Simulation summary

[optB88-vdW] orthorhombic C2VW [Pmm2], -3% (001) biaxial strain: near-Fermi-level density of states (DOS, window half-width ≈ 0.2 eV) = 0.671 states/eV per atom, Fermi-surface average of vF = 3.095 10⁵ m/s, ΔE vs. the undeformed cell = 41.66 meV per atom, half-trace of the in-plane stress tensor (compression negative) = -23.86 GPa
[DFT (PBE)] orthorhombic InNi2Sb [Pmma], -2% uniaxial deformation along [001]: near-Fermi-level density of states (DOS, window half-width ≈ 0.2 eV) = 0.481 states/eV per atom, ΔE vs. the undeformed cell = 2.199 meV per atom, uniaxial stress (tension positive) = -1.999 GPa
[DFT (r2SCAN)] tetragonal C2N3Nb3Zr2 [I4mm], +1.5% (100) biaxial strain: near-Fermi-level density of states (DOS, window half-width ≈ 0.2 eV) = 0.348 states/eV per atom, ΔE vs. the undeformed cell = 8.308 meV per atom, half-trace of the in-plane stress tensor (compression negative) = 7.314 GPa
[DFT (PBEsol)] monoclinic Ge2Ni3PtSi2 [Pm], +0.75% (001) biaxial strain: near-Fermi-level density of states (DOS, window half-width ≈ 0.2 eV) = 0.303 states/eV per atom
[AM05] hexagonal LiPbSi [P6_3/mmc], in the unit cell of LiPbGe (remark: doubtful): near-Fermi-level density of states (DOS, window half-width ≈ 0.2 eV) = 0.436 states/eV per atom
[DFT (PBEsol)] tetragonal Co2Si2Zr [I4/mmm], -1% (001) biaxial strain: near-Fermi-level density of states (DOS, window half-width ≈ 0.2 eV) = 0.469 states/eV per atom, ΔE vs. the undeformed cell = 3.276 meV per atom, half-trace of the in-plane stress tensor (compression negative) = -3.907 GPa
[DFT (PBE)] tetragonal CoNiO6Sr2 [P4/mmm], (100) biaxial strain, ε∥ = -3.6%, ε⊥ = 0: near-Fermi-level density of states (DOS, window half-width ≈ 0.2 eV) = 0.793 states/eV per atom, spin polarization around the Fermi energy = -77.33 %, highest spin moment of any atom = 1.860 Bohr magnetons, ΔE vs. the undeformed cell = 34.38 meV per atom, half-trace of the in-plane stress tensor (compression negative) = -14.82 GPa
[DFT (PBEsol)] cubic BiMnO6Sr2 [Fm-3m]: near-Fermi-level density of states (DOS, window half-width ≈ 0.2 eV) = 0.134 states/eV per atom, spin polarization around the Fermi energy = -8.58 %, highest spin moment of any atom = 2.835 Bohr magnetons
[DFT (PBEsol)] WC-type niobium(III) nitride [P-6m2], (0001) biaxial strain, ε∥ = +2.25%, ε⊥ = 0: near-Fermi-level density of states (DOS, window half-width ≈ 0.2 eV) = 0.131 states/eV per atom, ΔE vs. the undeformed cell = 25.80 meV per atom, half-trace of the in-plane stress tensor (compression negative) = 16.69 GPa
[DFT (r2SCAN)] orthorhombic tantalum disilicide [Fddd]: near-Fermi-level density of states (DOS, window half-width ≈ 0.2 eV) = 0.231 states/eV per atom, melting point = 2067 K; vs observed: TaSi2 (P6422): melting point 2313 K
[DFT (LDA)] theta-CuGa2 [P4/mmm], +1.5% biaxial strain in the (001) plane: near-Fermi-level density of states (DOS, window half-width ≈ 0.2 eV) = 0.268 states/eV per atom, Fermi-surface average of vF = 10.71 10⁵ m/s, half-trace of the in-plane stress tensor (compression negative) = 1.989 GPa
[BLYP] trigonal Br6Cs2HfV [P-3m1]: near-Fermi-level density of states (DOS, window half-width ≈ 0.2 eV) = 0.359 states/eV per atom, spin polarization around the Fermi energy = -94.37 %, highest spin moment of any atom = 1.635 Bohr magnetons
[DFT (LDA)] tetragonal N5Nb4 [I4/m], -4.5% (100) biaxial strain: near-Fermi-level density of states (DOS, window half-width ≈ 0.2 eV) = 0.239 states/eV per atom
[DFT (PBEsol)] HfS2Se2V, freestanding sheet: near-Fermi-level density of states (DOS, window half-width ≈ 0.2 eV) = 0.449 states/eV per atom, spin polarization around the Fermi energy = 74.51 %, highest spin moment of any atom = 1.084 Bohr magnetons
[vdW-DF-C09] cubic AgInLi2 [F-43m]: near-Fermi-level density of states (DOS, window half-width ≈ 0.2 eV) = 0.318 states/eV per atom, Fermi-surface average of vF = 10.47 10⁵ m/s
[DFT (r2SCAN)] monoclinic Mo2ScV [P2/m]: near-Fermi-level density of states (DOS, window half-width ≈ 0.2 eV) = 0.920 states/eV per atom, Fermi-surface average of vF = 3.997 10⁵ m/s
[DFT (PBE)] NbMoN2 [P-6m2]: near-Fermi-level density of states (DOS, window half-width ≈ 0.2 eV) = 0.478 states/eV per atom, Fermi-surface average of vF = 3.773 10⁵ m/s
[DFT (PBEsol)] trigonal GaInNSb [P3m1], +2% (0001) biaxial strain: near-Fermi-level density of states (DOS, window half-width ≈ 0.2 eV) = 0.194 states/eV per atom, half-trace of the in-plane stress tensor (compression negative) = 2.550 GPa
[r2SCAN+rVV10] hexagonal ISbW [P-6m2]: near-Fermi-level density of states (DOS, window half-width ≈ 0.2 eV) = 0.881 states/eV per atom
[rev-vdW-DF2] rhombohedral nickel trialuminide [R-3m], -0.75% (0001) biaxial strain: near-Fermi-level density of states (DOS, window half-width ≈ 0.2 eV) = 0.308 states/eV per atom, Fermi-surface average of vF = 7.238 10⁵ m/s
[AM05] rhombohedral HgO3Pb [R32] (remark: doubtful): near-Fermi-level density of states (DOS, window half-width ≈ 0.2 eV) = 0.131 states/eV per atom
[DFT (PBE)] tetragonal N5Nb4Ti [I4/mmm], -0.5% (100) biaxial strain (remark: doubtful): near-Fermi-level density of states (DOS, window half-width ≈ 0.2 eV) = 0.453 states/eV per atom
[DFT (LDA)] GeSn2C3 [P3m1], at 8 GPa: near-Fermi-level density of states (DOS, window half-width ≈ 0.2 eV) = 0.249 states/eV per atom
[DFT (PBE)] orthorhombic Cu3Ni3Sn2 [Pmm2], at 2 gigapascals: near-Fermi-level density of states (DOS, window half-width ≈ 0.2 eV) = 0.530 states/eV per atom